Benchmark for Tl2Nb6VCl18 (R-3)

Volume
- calculated, r2SCAN+U: 22.95 Å³/atom
- lab: 22.35 Å³/atom (diffraction)